First-principles data

In the lab, AgCl (Fm-3m) shows a volume of 21.33 Å³/atom (diffraction). When rock-salt AgCl (started as rocksalt) is calculated with DFT (r2SCAN), the volume is 21.3 Å³/atom.
We ran PBE+D3 on cubic perovskite CsCdF3 (Pm-3m) (+3.6% uniaxial strain along [001], other dimensions held) and found that its energy relative to the unstrained cell is 6.690 meV/atom and its uniaxial stress, positive in tension is 3.024 GPa.
We ran RPBE on cubic perovskite O₃SrZr and found that its theoretical smallest direct gap is 3.591 eV.
When cubic Cs₂F₆MoNa (Fm-3m) (+2.4% biaxial strain in the (111) plane, other dimensions held) is calculated with optB86b-vdW, the magnetic moment is 0.30 μB/atom.
We ran DFT (PBE) on orthorhombic O₈Sn₃Ti (Pmmm) (on the lattice of HfSn3O8) and found that its theoretical band gap is 0.82 eV.
When monoclinic IrOsSe₄ (P2/m) is calculated with rVV10, the volume is 21.2 Å³/atom.
We ran PET-OMat-S (machine-learned potential) on trigonal MgNi₂O₃ (P-3m1) (-3% biaxial strain in the (0001) plane) and found that its energy relative to the unstrained cell is 18.91 meV/atom and its mean in-plane stress, positive in tension is -11.24 GPa.
When cubic PdTi (Pm-3m) (on the lattice of HfPd) is calculated with DFT (r2SCAN) (remark: doubtful), the magnetic moment is 0.56 μB/atom.